Computed values

orthorhombic Br4NaTl3 [#65] by DFT (r2SCAN) → volume per atom 35 Å3/atom
monoclinic ordered Ga0.25Al0.25In0.5As [#10] by hybrid DFT (HSE06) → volume per atom 22 Å3/atom
Nb2Ru [P-3m1], at 6 GPa by MS0 → volume per atom 16 Å3/atom
chalcopyrite cadmium tin arsenide by DFT (LDA) → volume per atom 27 Å3/atom
rhombohedral AgCoCu3 [#160] by EAM (force field) → volume per atom 13 Å3/atom
rhombohedral SrHfO3 (strontium hafnate) [#148], +2% equibiaxial strain in (0001) by DFT (r2SCAN) → volume per atom 15 Å3/atom
hexagonal BaOPoZn [#186] by r²SCAN+rVV10 → volume per atom 27 Å3/atom
tetragonal At3In2 [#141] by DFT (LDA) → volume per atom 38 Å3/atom
V3C2 [R-3c] by hybrid DFT (HSE06) → volume per atom 10 Å3/atom
monoclinic ordered CuIn0.5Ga0.5O2 [#10] by DFT (PBEsol) → volume per atom 12 Å3/atom
La4Ru4Si3Ge [I4mm] by DFT (PBEsol) → volume per atom 21 Å3/atom
tetragonal CuPdV2 [#123] by r²SCAN+SOC → volume per atom 13 Å3/atom
rhombohedral Ag2CsF6Rh [#148], -0.8% uniaxial strain parallel to [11-20] by DFT (r2SCAN) → volume per atom 18 Å3/atom
orthorhombic Cu2GeO4 [#70], +1% equibiaxial strain in (110) by CHGNet 0.3.0 (machine-learned potential) → volume per atom 11 Å3/atom
trigonal BaILuO6 [#149] by BLYP → volume per atom 18 Å3/atom
monoclinic Lu2O3 (lutetium oxide) [#12] by rev-vdW-DF2 → volume per atom 13 Å3/atom; vs observed: Lu2O3 (I213): volume = 13.94 Å³/atom (diffraction)
monoclinic B2In2O4SSe [#8] by SevenNet-0 (machine-learned potential) → volume per atom 18 Å3/atom
hexagonal BaO (barium oxide) [#194], at 6 gigapascals by DFT (r2SCAN) → volume per atom 23 Å3/atom
B33 NiTi, -1.5% equibiaxial strain in (001) by HSEsol → volume per atom 13 Å3/atom; vs observed: unstrained NiTi (P21/m): volume = 13.64 Å³/atom (diffraction)
tetragonal In2S2Te [#109] by DFT (r2SCAN) → volume per atom 32 Å3/atom
CTi2 [P-3m1] by PET-MAD-S 1.6 (machine-learned potential) → volume per atom 13 Å3/atom
orthorhombic cesium lead bromide [#62], +1.2% uniaxial strain parallel to [100] by DFT (LDA) → volume per atom 34 Å3/atom; vs observed: unstrained CsPbBr3 (Pnma): volume = 39.83 Å³/atom (diffraction)
tetragonal LaNb2Ru3 [#123] by PET-OMat-S (machine-learned potential) → volume per atom 18 Å3/atom
HfSeH2 [Pmn21] by DFT (PBEsol) → volume per atom 12 Å3/atom